Computed values

Compound & Space group & System & Method & Remark & Result & experimental value \\
\hline
Y3Pd2Zn & P4/mmm, No. 123 & - & PBEsol & without LO-TO splitting & highest Γ-point phonon frequency 176 cm^-1 & - \\
GaBAsSb & P3m1, No. 156 & - & PBEsol & - & heat of formation 0.2 eV/atom & - \\
Cd2Hg2ZnS5 & I-4m2, No. 119 & - & PBEsol0 & - & calculated minimum direct energy gap 2.087 eV; GH 20.83 GPa; E_VRH 56.81 GPa; single-crystal elastic constant C11 103.4 GPa; single-crystal elastic constant C12 42.19 GPa; single-crystal elastic constant C13 61.70 GPa & - \\
CdZn3O4 & P-4m2, No. 115 & +1% uniaxial strain along [001], other dimensions held & r2SCANh & - & calculated electronic band gap 1.5 eV & CdZn3O4 (alloy, P63mc): band gap 2.46 eV (film, near-band-edge luminescence) \\
GaAl2BN4 & R3m, No. 160 & - & PBEsol & - & single-crystal elastic constant C13 99.08 GPa; single-crystal elastic constant C33 530.6 GPa; single-crystal elastic constant C44 100.7 GPa; Voigt-Reuss-Hill Poisson ratio ν_VRH 0.313; empirical Vickers hardness estimate 14.01 GPa; longitudinal wave velocity of the polycrystalline aggregate 9.092 km/s & - \\
Ga2Al2N3P & P3m1, No. 156 & +1.6% biaxial strain in the (0001) plane, other dimensions held & PBEsol & - & lowest Γ-point phonon frequency excluding acoustic modes (imaginary reported as negative) 74.10 cm^-1 & - \\
Fr2AsCl5 & I4mm, No. 107 & +1.5% biaxial strain in the (001) plane & r²SCAN & - & εs 7 & - \\
SrLaAgSeTe2 & Cmcm, No. 63 & - & PET-OMat-S (machine-learned potential) & without LO-TO splitting & highest Γ-point phonon frequency 146 cm^-1 & - \\
Mo7Al & Cmmm, No. 65 & - & PET-OMat-S (machine-learned potential) & - & compression modulus 224 GPa & - \\
MoWTi2Si2Ge6 & C2, No. 5 & - & HSE06 & - & longitudinal wave velocity of the polycrystalline aggregate 6.158 km/s; transverse sound velocity vt of the polycrystalline aggregate 3.700 km/s; θD from the mean sound velocity 494.9 K & - \\
RuCuBi2O6 & R3, No. 146 & - & HSE06 & not the ground state & highest spin magnetic moment among all atomic sites 1.686 μ_B & - \\
NbRuCo2 & P4/mmm & on the lattice of VRuCo2 & LDA (VWN) & - & magnetization M 0.0 μB per atom & - \\
Mo2TaVC4 & R-3m, No. 166 & - & LDA & doubtful: it includes the strain energy of another functional's geometry & heat of formation -0.2 eV/atom & - \\
Mg4Rh3Cu & R-3m & - & PET-OMat-S (machine-learned potential) & - & volume per atom 15 Å^3/atom & - \\
ZrMnCoGe & F-43m, No. 216 & - & B3PW91 & - & calculated minimum direct energy gap 1.791 eV & - \\
Ga3BP4 & P-4m2, No. 115 & +1.5% biaxial strain in the (001) plane & rSCAN & - & elastic strain energy 4.619 meV per atom; mean in-plane stress (negative in compression) 2.652 GPa & - \\
Y3As2Se & C2/m, No. 12 & - & OFR2 & - & density of states within about 0.4 eV of the Fermi energy 0.282 states/eV per atom & - \\
MgZnCd2Se4 & Cm, No. 8 & - & PBEsol & doubtful & one-third of the trace of the high-frequency dielectric tensor 6.815; static refractive index n(0) averaged over directions 2.611 & - \\
K3TaSeTe3 & R3m, No. 160 & +2.4% uniaxial strain along [1-100] & HSE06 & - & calculated electronic band gap 2.0 eV & - \\
Ti2NiAl3 & P3m1, No. 156 & - & PBEsol & without LO-TO splitting & highest Γ-point phonon frequency 340 cm^-1 & - \\
YAsV2O8 & I-4m2, No. 119 & - & PBEsol & without LO-TO splitting & highest Γ-point phonon frequency 915 cm^-1 & - \\
hcp gold & P63/mmc, No. 194 & +0.5% uniaxial strain along [11-20] & r²SCAN & - & volume per atom 18 Å^3/atom & unstrained Au (P63/mmc): volume 17.77 Å³/atom (diffraction) \\
TiOsIrAl & F-43m, No. 216 & - & r²SCAN & - & CBM effective mass 0.44 m_e & - \\
AuInSb2 & P4/mmm, No. 123 & - & N12 & - & density of states within about 0.2 eV of the Fermi energy 0.512 states/eV per atom; single-crystal elastic constant C11 42.98 GPa; single-crystal elastic constant C12 63.22 GPa; single-crystal elastic constant C13 45.16 GPa; single-crystal elastic constant C33 46.65 GPa; single-crystal elastic constant C44 16.74 GPa & - \\
TiGe & Cmcm & - & r²SCAN & - & volume per atom 18 Å^3/atom & - \\
V2Ir3Ga & P4/mmm & - & vdW-DF2 & - & density of states within about 0.2 eV of the Fermi energy 0.961 states/eV per atom & - \\
strontium aluminate (SrAl2O4) & C2, No. 5 & +1.5% biaxial strain in the (010) plane & LDA & - & calculated electronic band gap 4.0 eV & unstrained SrAl2O4 (P21): optical gap 6.5 eV (onset of fundamental absorption in VUV spectra) \\
alpha-tantalum hemicarbide & - & - & OFR2 & - & density of states within about 0.2 eV of the Fermi energy 0.243 states/eV per atom & - \\
CoCuAl2 & P4/mmm, No. 123 & - & PET-OMat-S (machine-learned potential) & - & GH 62.96 GPa; E_VRH 164.8 GPa; single-crystal elastic constant C11 265.2 GPa; single-crystal elastic constant C12 46.72 GPa; single-crystal elastic constant C13 122.8 GPa; single-crystal elastic constant C33 180.1 GPa & - \\
Ni3In & P63/mmc & - & r²SCAN & - & calculated electronic band gap 0.0 eV & band gap 0 eV (a metal, no gap) \\
PtPd2 & Cmcm & -4.5% uniaxial strain along [001], other dimensions held & r²SCAN & - & mean nearest-neighbour (NN) spacing 2.691 Å; smallest first-neighbour distance of platinum 2.682 Å; distance from platinum to the furthest atom in its first coordination sphere 2.802 Å & - \\
hafnium mononitride (HfN) & P-62m, No. 189 & - & r²SCAN & - & volume per atom 13 Å^3/atom & HfN (Fm-3m): volume 11.53 Å³/atom (diffraction) \\